DFT results

- TiVMoRu [F-43m, No. 216]: DFT (LDA) V/N 13.8 Å³ per atom
- Mg2CdZnSe4 [P3m1]: DFT-r2SCAN V/N 26.0 Å³ per atom
- MgScInS4 [Imma, No. 74]: DFT-PBEsol V/N 21.4 Å³ per atom
- Cu2CdSnSe2S2 [Fmm2]: BLYP V/N 25.6 Å³ per atom
- RbCa2Cl5 [Immm, No. 71], P = 6 GPa: SCAN+rVV10 V/N 23.0 Å³ per atom
- Mn2AlB2 MAB phase [Cmmm, No. 65], +2% strain applied along the [100] axis: r2SCAN+rVV10 V/N 8.9 Å³ per atom [measured: unstrained Mn2AlB2 (Cmmm): volume = 9.35 Å³/atom (diffraction)]
- CaCu4Sn [F-43m, No. 216]: DFT-PBEsol V/N 15.2 Å³ per atom
- B5N2P2As [I-4m2, No. 119], -2% strain applied along the [001] axis: DFT-r2SCAN V/N 9.5 Å³ per atom